Computed values

formula; space group; case; expt.; functional; remark; result
ScPt2Ag; I4/mmm; -; -; DFT-PBEsol; -; theoretical electronic band gap 0.00 eV
Sr2Zn2In2GaSn3; C2; -; -; DFT-HSE06; -; formation energy per atom -0.33 eV atom⁻¹
Cd3HgTe4; P-43m; -; -; DFT-PBEsol; -; atomic volume 34.2 Å³/atom
Pb3O4; Pbam; +0.75% biaxial strain in the (100) plane; unstrained Pb3O4 (P42/mbc): volume = 18.20 Å³/atom (293 K, diffraction); DFT-r2SCAN; -; atomic volume 17.2 Å³/atom
Zn3CdTe4; P-43m; -; -; PET-OMat-S+D3(BJ) (machine-learned potential); -; mixing energy relative to CdTe and ZnTe in the F-43m structure 8.350 meV atom⁻¹
ordered Mg0.25Hg0.25Zn0.5S; R3m; biaxial ε_∥ = +1.2%, (0001) plane; -; PET-MAD-S 1.6+D3(BJ) (machine-learned potential); without LO-TO splitting; ω_max(Γ) 384 cm-1
lithium hexafluorobismuthate (LiBiF6); P312; -; -; PET-MAD-S 1.6 (machine-learned potential); -; lowest zone-centre optic mode frequency (negative when imaginary) 119.6 cm-1
ordered Hf0.5Zr0.5Ni; Amm2; -; -; DFT (LDA); -; "DOS near E_F (about ±0.2 eV) 0.652 states/eV per atom; Fermi-surface average of v_F 3.229 10⁵ m/s"